Computed values

With PBE, we obtain for rhombohedral ordered Zn0.5Hg0.5Te (space group R3m, #160) a lattice constant a of 4.534 Å, a lattice constant c of 22.27 Å, a density of 6.548 g/cm³, a mean distance to the nearest neighbour of 2.730 Å and a shortest distance between two atoms of 2.673 Å.

With PBEsol, we obtain for monoclinic ordered Cd0.5Hg0.5Te (space group Cm, #8) a mean distance from Hg to its 4 nearest neighbours of 2.819 Å.

Calculations on monoclinic ZrO2(010) (space group P21/c, #14) (10.4 Å film) with HSE06@PBE yield an ionization energy of 4.78 eV.

Calculations on an atomically thin sheet of rhombohedral Sb2S3 (space group R-3m, #166) (2 layers) with r2SCAN yield an ionization energy of 5.68 eV.

With PBEsol, we obtain for rhombohedral Al2NP(11-20) (space group R3m, #160) (8.7 Å film) a theoretical band gap of 0.71 eV.

Calculations on orthorhombic ordered Hf0.5Zr0.5Al3 (space group Cmcm, #63) with PBE (remark: doubtful: it relaxed to a cell whose proportions differ from the given one's by over 8%) yield a formation energy of -0.45 eV/atom.

With RPBE+D3, we obtain for an atomically thin sheet of monoclinic ordered BiSbSe1.5Te1.5 (space group Cm, #8) (3 layers) (remark: doubtful) an ionization energy of 5.24 eV.

With PBE, we obtain for a slab cut parallel to the (100) plane of CaBGeP (about 8 Å thick (on the ordered crystal's own axes)) a density of states within about 0.2 eV of the Fermi level of 0.272 states/eV per atom.

Calculations on rock salt HfN with PBEsol yield a density of states within about 0.4 eV of the Fermi level of 0.298 states/eV per atom, a shear modulus (Hill average) of 169.6 GPa, a Young's modulus (Hill average) of 424.7 GPa, an elastic constant C11 of 648.6 GPa, an elastic constant C12 of 104.3 GPa and an elastic constant C44 of 122.4 GPa. As measured, it has a shear modulus of 202 GPa (cubic), a Young's modulus of 420 GPa (ceramic, 298 K, 5% porosity), a C11 of 679 GPa (295 K, neutron scattering), a C12 of 119 GPa (295 K, neutron scattering) and a C44 of 150 GPa (rock salt).

With PBEsol, we obtain for a neutral vacancy on the tellurium sublattice (next to 2 In and 1 Sb) in a sheet of InSbTe3 (20-atom cell, from the pure elements) a formation energy of 1.11 eV.

Calculations on Cs3AuGe4 (space group Pmmn) with LDA yield a volume of 33.3 Å³/atom. Experiment gives it a volume of 35.69 Å³/atom (diffraction).

With HSEsol, we obtain for Zn2SeS (space group P-4m2) (remark: doubtful: it includes the strain energy of another functional's geometry) an energy of mixing from ZnS and ZnSe in the F-43m structure of 10.00 meV/atom.

Calculations on an atomically thin sheet of trigonal H2CdO2 (space group P-3m1, #164) (1 layer) with rev-vdW-DF2 yield an ionization energy of 4.63 eV.

With AM05, we obtain for triclinic ordered Hf0.25Zr0.75O2 (space group P1, #1) a mean electron effective mass of 1.81 m_e.

With PBEsol+D3(BJ), we obtain for a slab cut parallel to the (001) plane of SiO2 (about 9 Å thick) an electron affinity of 4.12 eV.

Calculations on Ti3N2O3 (space group Cm) with r2SCAN yield a lattice constant a of 9.705 Å, a lattice constant b of 3.831 Å, a lattice constant c of 9.845 Å and a β of the conventional cell of 90.51 °.

Calculations on Cu substituting for Ni in CoNiB2 (space group C2/m) (1 in 6) with PBEsol yield a lattice constant a of 7.238 Å, a lattice constant b of 2.878 Å, a lattice constant c of 5.963 Å, a mean distance from the doped site to its 7 nearest neighbours of 2.178 Å and a change in volume per atom of 0.729 %.

Calculations on Y3InN4 (space group Pmmm) with PET-OMAD-S (machine-learned potential) yield a volume of 13.9 Å³/atom.

With r2SCAN, we obtain for Cl substituting for S in Li2S (space group Immm) (under +3.6% of biaxial strain in the (110) plane, 1 in 16) a theoretical widest gap near the Fermi level of 3.600 eV and a theoretical gap between filled and empty levels of 0.000 eV.

With PBEsol, we obtain for Heusler LuCu2In (space group Fm-3m, #225) a formation energy of -0.32 eV/atom.

With PBE, we obtain for L12 Au3Ni(111) (9.2 Å film) a work function of 5.22 eV.

With PBE0@PBE, we obtain for a (11-20)-oriented surface of trigonal indium aluminum antimonide (InAl2Sb3) (space group P3m1, #156) (4.5 Å film) a theoretical smallest direct gap of 2.602 eV.

Calculations on trigonal ordered In0.5Al0.5N(11-20) (space group P3m1, #156) (10.0 Å film) with SevenNet-l3i5 (machine-learned potential) yield a surface energy of 1.16 J/m2.

With r2SCAN, we obtain for monoclinic Ag2CO3(001) (5.0 Å film) an electron affinity of 4.21 eV.